DFT results

[OFR2] rock-salt NaH: ΔE_f = -0.26 eV/atom [experiment: formation enthalpy = -13.7 kcal/mol (rock-salt, 298 K)]
[OFR2] β-Ga2Se3 (space group Cc, No. 9): ΔE_f = -0.62 eV/atom [experiment: Ga2Se3 (phase not stated): formation enthalpy = -406 kJ/mol (298 K, emf cell)]
[optB86b-vdW] tetragonal Pb2CsBr5 (space group I4/mcm, No. 140): B_0 = 18 GPa [experiment: bulk modulus = 11.5 GPa (tetragonal layered, high-pressure diffraction)]
[LC-ωPBE] wurtzite CdSe, lattice parameters and atomic positions from r2SCAN+rVV10: calculated VBM–CBM gap = 6.06 eV [experiment: band gap = 1.74 eV (hexagonal)]
[revTPSS] strontianite (SrCO3) (space group Pnma): elastic tensor component C33 = 103 GPa, elastic tensor component C44 = 36.9 GPa, elastic tensor component C66 = 26.0 GPa
[r²SCAN] Pb (space group Fm-3m, No. 225): elastic tensor component C33 = 51.5 GPa, elastic tensor component C44 = 17.2 GPa, elastic tensor component C66 = 17.2 GPa [experiment: C44 = 14.9 GPa (single crystal, 298 K, adiabatic)]
[AM05] Ti4AlN3 (space group P63/mmc, No. 194): B_0 = 213 GPa [experiment: bulk modulus = 216 GPa (powder, synchrotron X-ray diffraction in a diamond anvil cell to 55 GPa)]
[vdW-DF3-opt2] B2 CuSc: ΔE_f = -0.31 eV/atom
[r²SCAN] Na2MgC2O6 (space group R-3, No. 148): ΔE_f = -2.04 eV/atom
[GGA-PBE] Sr2Nb2O7 (space group Cmc21): calculated minimum direct band gap = 3.00 eV [experiment: band gap = 3.9 eV (layered perovskite)]
[r²SCAN+D4] HfAu2 (space group I4/mmm): total magnetic moment per atom = 0.06 μB per atom
[GGA-PBE] tremolite Ca2Mg5Si8O24H2: volume per atom = 11.5 A^3/atom [experiment: volume = 11.03 Å³/atom (diffraction)]
[G0W0 and the Wannier-Mott model, for the lowest exciton, which may be dark or indirect] orthorhombic ZnGeN2 (space group Pna21), on the r2SCAN structure (remark: with the binding by the Wannier–Mott model): calculated optical gap E_opt = 3.39 eV [experiment: band gap = 3.4 eV (beta-NaFeO2-type orthorhombic, powder, UV-vis diffuse reflectance)]
[r²SCANh] cubic perovskite SnCsCl3: ΔE_f = -1.63 eV/atom
[r²SCAN+D3] wulfenite (PbMoO4) (space group I41/a) (remark: D3 may have made this false; without LO-TO splitting): ω_max(Γ) = 887 1/cm [experiment: highest zone-centre phonon = 876 cm⁻¹ (tetragonal wulfenite, powder, Raman spectroscopy)]
[RPBE] rock-salt SrTe (space group Fm-3m, No. 225): unit cell dimension a = 6.816 angstrom [experiment: a = 6.65 Å (rock salt)]
[rev-vdW-DF2, Reuss's bound, as under hydrostatic pressure] FeOCl (space group Pmmn, No. 59): B_0 = 28 GPa [experiment: bulk modulus = 45 GPa (FeOCl type, 6 K, XRD equation of state)]
[r²SCAN+D4] AlB2-type LuB2: unit cell dimension a = 3.222 angstrom, lattice constant c = 3.674 angstrom [experiment: a = 3.239, c = 3.694 Å (hexagonal AlB2 type, powder XRD)]
[vdW-DF2] Tl2Hg3Te4 (space group C2/c): volume per atom = 39.9 A^3/atom [experiment: volume = 31.42 Å³/atom (293 K, diffraction)]
[BEEF-vdW] Ag2KPS4 (space group I-42m, No. 121): unit cell dimension a = 6.751 angstrom, lattice constant c = 8.421 angstrom [experiment: a = 6.598, c = 8.155 Å (single crystal, 293 K, single-crystal X-ray diffraction)]
[revPBE] orthorhombic FeLaO3 (remark: in its own antiferromagnetic order): total magnetic moment per atom = 0.00 μB per atom [experiment: saturation moment per atom = 0.0088 μB (orthorhombic perovskite, single crystal, in a saturating field, weak ferromagnetic moment of canted antiferromagnet)]
[r²SCAN0] inverse Heusler CoFe2Si (space group F-43m, No. 216): local spin moment on Fe = 3.18 μ_B, local spin moment on Co = 1.80 μ_B
[r²SCAN] γ′-Fe4N: energy required to separate the solid into free neutral atoms = 4.75 eV/atom
[HSE] wolframite-type MoMnO4, structure relaxed with r2SCAN+D4 (remark: on the structure from r²SCAN+D4): clamped-ion dielectric permittivity ε(∞) = 6.30